Compound & Symmetry & System & observed & Theory & Computed bandgap energy [eV] \\
\hline
ZnTe & R3m & - & ZnTe (F-43m): band gap = 2.26 eV (298 K) & HSE06 & 2.18 \\
Ag$_3$Au$_5$Al$_6$ & Amm2 & - & - & r²SCAN & 0.00 \\
zircon ScVO$_4$ & - & +3% biaxial strain parallel to (001) & unstrained ScVO4 (I41/amd): optical gap = 3.49 eV (77 K, lowest band of the luminescence excitation spectrum) & mBJ & 3.71 \\
ZrTiSe2Te2 & P3m1 & - & - & HSE06+D3(BJ) & 0.00 \\